{"compound": "3R-CuInO2", "system": "-1.6% biaxial strain in the (10-10) plane", "method": "PET-MAD-S 1.6 (machine-learned potential)", "volume per atom [Å^3/atom]": 13.4, "measured": "unstrained CuInO2 (R-3m): volume = 13.60 Å³/atom (diffraction)"}
{"compound": "Li8HfO6", "space_group": "R-3", "method": "PBE", "remark": "doubtful", "average electron effective mass [m0]": 1.59}
{"compound": "Sn3Si4C5Ge2", "space_group": "Cm", "system": "-2.4% biaxial strain in the (001) plane", "method": "PBEsol", "calculated bandgap energy [eV]": 0.00}
{"compound": "TiNbAlC", "space_group": "P-3m1", "system": "-3% uniaxial strain along [0001]", "method": "PBEsol", "volume per atom [Å^3/atom]": 13.7}
{"compound": "Nb3VO8", "space_group": "Cmmm", "system": "+1.2% uniaxial strain along [001]", "method": "r2SCAN", "unit-cell edge length a [Å]": 6.681, "unit-cell parameter b [Å]": 6.743, "c [Å]": 6.143, "mass density [g/cm3]": 5.492, "average nearest-neighbor distance ⟨d_NN⟩ [Å]": 2.001, "shortest V–X distance (X in the first shell) [Å]": 1.985}
{"compound": "Al4P3Sb", "space_group": "Cm", "method": "LAK", "remark": "doubtful", "hole effective mass (harmonic mean over directions) [m0]": 0.313}
{"compound": "ordered CdSe0.5S0.5", "space_group": "P-4m2", "system": "-0.75% biaxial strain in the (001) plane", "method": "Stillinger-Weber (force field)", "remark": "without LO-TO splitting", "ω_max(Γ) [cm⁻¹]": 369}
{"compound": "Ni7Ru", "space_group": "Im-3m", "method": "PBE", "magnetic moment [μB per atom]": 0.53}
{"compound": "Au5Sb", "space_group": "R32", "method": "PBE", "mass density [g/cm3]": 15.99, "average nearest-neighbor distance ⟨d_NN⟩ [Å]": 2.929, "unit-cell edge length a [Å]": 5.294, "⟨d_NN⟩ (Sb site, 12-fold coordination) [Å]": 3.015}
{"compound": "MnTiAsBi", "space_group": "P3m1", "method": "PBE", "volume per atom [Å^3/atom]": 20.0}
{"compound": "Ge2N2O", "space_group": "Cc", "system": "+1% uniaxial strain along [010]", "method": "HSE03", "calculated direct gap E_g,dir [eV]": 3.919}
{"compound": "CaZnO2", "space_group": "R-3m", "method": "rigid-ion Morse (force field)", "remark": "without LO-TO splitting", "ω_max(Γ) [cm⁻¹]": 653}